Simulation summary

crystal	symmetry	method	cell volume per atom [Å³/atom]	measured
orthorhombic LaInO3	Pnma	DFT-HSE06	14.0	volume 13.97 Å³/atom (295 K, diffraction)